compound  symmetry  case  theory  computed bandgap energy [eV]  measured
CaAsP2  P-1  -  HSE06  1.05  -
orthorhombic Sr₄Cu₄BiSb₃  No. 44  -  HSE06  0.45  -
orthorhombic In₂PAs  No. 29  -  HISS  0.23  -
LaAlGe₂  -  (001)-oriented film, about 7 Å thick (on the ordered crystal's own axes), with Sn for the outermost Al  vdW-DF-C09  0.00  -
tetragonal LaNiSiN  No. 129  -  PBEsol+DMFT  0.00  -
trigonal AgInTe₂ (silver indium telluride)  No. 156  (112̄0)-oriented surface, 6.8 Å film  LDA  0.77  bulk AgInTe2 (I-42d): band gap 1.04 eV
tetragonal Sc₂Co₂GeSi  No. 99  -  HSE06  0.00  -
triclinic Sn₂SiGe₃Se₁₂  No. 1  -  M06-SX  2.50  -